formula; space group; case; experimental value; method; remark; result
Ba4CuIrZn2; P-6m2, hexagonal; -; -; r²SCAN; -; "lattice parameter a 4.484 Å; unit cell dimension c 17.19 Å; theoretical density 5.192 g/cm3; average distance from each atom to its closest neighbor 2.960 Å; shortest interatomic contact 2.589 Å"
Br3CsIn; I4/mmm, tetragonal; -; -; r²SCAN; -; "lattice parameter a 8.149 Å; unit cell dimension c 11.53 Å"
AgNbO3; Pm-3m, cubic; -; "a = 3.96 Å (cubic Pm-3m, 903 K); AgNbO3 (perovskite type): density = 6.782 g/cm³ (X-ray cell volume)"; HSE; -; "lattice parameter a 3.950 Å; theoretical density 6.701 g/cm3; average distance from each atom to its closest neighbor 2.139 Å; mean nearest-neighbour (NN) distance of niobium for a coordination number of 6 1.975 Å"
LiNbO3-type O3SnZn; -; -; a = 5.262, c = 14.003 Å (powder); r²SCAN; -; "lattice parameter a 5.280 Å; unit cell dimension c 14.04 Å"
α-Sn; Fd-3m, cubic; substitutional Lu (Lu_Sn), 6.25% Lu-doped; -; r²SCAN; -; "lattice parameter a 6.626 Å; average of the 4 shortest interatomic distances from the doping site 2.925 Å; relative variation of the volume per atom 2.727 %"
ordered Hf0.5Zr0.5SSe; -; substitutional F on the S site (F_S) (next to 2 Hf and 1 Zr) in a sheet, on 1 of 12 sublattice sites; -; r²SCAN; -; "lattice parameter a 3.702 Å; b 12.86 Å; thickness between the outermost atoms 3.185 Å; average of the 3 shortest interatomic distances from the doping site 2.369 Å; change in the in-plane area per atom -1.270 %"
CoGa8Tb2; P4/mmm, tetragonal; substitutional Ge on the Ga site (Ge_Ga) (site 2 of 3), 6.25% Ge-doped; -; GGA-PBEsol; not the ground state; "lattice parameter a 4.155 Å; unit cell dimension c 10.92 Å; average of the 12 shortest interatomic distances from the doping site 2.958 Å; relative variation of the volume per atom 0.157 %"
BiInSb2Te6; Cm, monoclinic; substitutional Br on the Te site (Br_Te) (site 3 of 6), on 1 of 18 sublattice sites; -; r²SCAN+D3(BJ); -; "lattice parameter a 7.474 Å; b 4.320 Å; unit cell dimension c 20.47 Å; average of the 3 shortest interatomic distances from the doping site 3.094 Å; relative variation of the volume per atom -0.521 %"
Co8ScZr3; R3m, rhombohedral; substitutional Lu on the Sc site (Lu_Sc), on 1 of 4 sublattice sites; -; r²SCAN; -; "lattice parameter a 4.832 Å; unit cell dimension c 23.67 Å; average of the 16 shortest interatomic distances from the doping site 2.884 Å; relative variation of the volume per atom 0.416 %"
S2SeY2; Immm, orthorhombic; substitutional Cl on the S site (Cl_S), on 1 of 14 sublattice sites; -; r²SCAN; -; "lattice parameter a 4.026 Å; b 5.379 Å; unit cell dimension c 12.74 Å; average of the 4 shortest interatomic distances from the doping site 2.872 Å; relative variation of the volume per atom -0.272 %"
LaGa6Al; P4/mmm; Tl substituting for Al, 1 in 4; -; r²SCAN; -; "lattice parameter a 4.708 Å; unit cell dimension c 7.360 Å; average of the 8 shortest interatomic distances from the doping site 2.805 Å; relative variation of the volume per atom 2.161 %"
CuGa2LaPt4; R-3m, rhombohedral; substitutional Zn on the Ga site (Zn_Ga), on 1 of 8 sublattice sites; -; r²SCAN; -; "lattice parameter a 4.254 Å; unit cell dimension c 26.68 Å; average of the 10 shortest interatomic distances from the doping site 2.744 Å; relative variation of the volume per atom -0.215 %"
AuCa2NPt; P4/mmm, tetragonal; substitutional S on the N site (S_N), on 1 of 8 sublattice sites; -; r²SCAN; -; "lattice parameter a 5.019 Å; unit cell dimension c 3.931 Å; average of the 2 shortest interatomic distances from the doping site 2.228 Å; relative variation of the volume per atom 3.085 %"
AgCu2O4; C2/c, monoclinic; substitutional Cd on the Cu site (Cd_Cu), on 1 of 8 sublattice sites; -; r²SCAN; -; "lattice parameter a 7.785 Å; b 10.32 Å; unit cell dimension c 5.546 Å; average of the 4 shortest interatomic distances from the doping site 2.154 Å; relative variation of the volume per atom 2.875 %"
SeTa2; P4/nmm, tetragonal; substitutional Zr on the Ta site (Zr_Ta) (14-fold site), on 1 of 16 sublattice sites; -; r²SCAN+D3(BJ); -; "lattice parameter a 3.374 Å; unit cell dimension c 9.944 Å; average of the 14 shortest interatomic distances from the doping site 3.051 Å; relative variation of the volume per atom 0.667 %"
MoRu6; -; thin (001)-oriented layer, thickness ≈ 12 Å, indexed as {210} in the underlying cubic cell; -; GGA-PBEsol; -; "lattice parameter a 3.787 Å; b 8.499 Å; average distance from each atom to its closest neighbor 2.574 Å; thickness between the outermost atoms 10.69 Å"
OPoSr2; P4/nmm, tetragonal; -; -; r²SCAN; -; "lattice parameter a 4.839 Å; unit cell dimension c 9.657 Å"
ordered Ta2Ga0.5Al0.5C; P-6m2, hexagonal; substitutional B on the C site (B_C), on 1 of 8 sublattice sites; -; r²SCAN; -; "lattice parameter a 3.095 Å; unit cell dimension c 13.78 Å; average of the 6 shortest interatomic distances from the doping site 2.198 Å; relative variation of the volume per atom 0.472 %"
Ta4W3; I4/mmm, tetragonal; -; -; r²SCAN; -; "lattice parameter a 3.222 Å; unit cell dimension c 22.90 Å"
Hg2Se7Zn5; Imm2, orthorhombic; substitutional Cu on the Hg site (Cu_Hg), on 1 of 4 sublattice sites; -; r²SCAN; -; "lattice parameter a 4.036 Å; b 28.56 Å; unit cell dimension c 5.784 Å; average of the 4 shortest interatomic distances from the doping site 2.419 Å; relative variation of the volume per atom -2.630 %"
BeTe; F-43m, cubic; substitutional As on the Be site (As_Be), on 1 of 27 sublattice sites; -; r²SCAN; -; "lattice parameter a 5.693 Å; average of the 4 shortest interatomic distances from the doping site 2.772 Å; relative variation of the volume per atom 1.836 %"
SZn; P3m1, trigonal; substitutional Ca on the Zn site (Ca_Zn) (site 1 of 8), on 1 of 24 sublattice sites; -; r²SCAN; -; "lattice parameter a 3.832 Å; unit cell dimension c 25.13 Å; average of the 4 shortest interatomic distances from the doping site 2.629 Å; relative variation of the volume per atom 2.049 %"
Au2Cu; I4/mmm; Hg substituting for Au, 1 in 18; -; r²SCAN; -; "lattice parameter a 2.952 Å; unit cell dimension c 10.78 Å; average of the 12 shortest interatomic distances from the doping site 2.874 Å; relative variation of the volume per atom 0.660 %"
In2NSc6; Fm-3m, cubic; -; -; r²SCAN; -; "lattice parameter a 9.002 Å; theoretical density 4.674 g/cm3; average distance from each atom to its closest neighbor 2.414 Å; shortest interatomic contact 2.195 Å"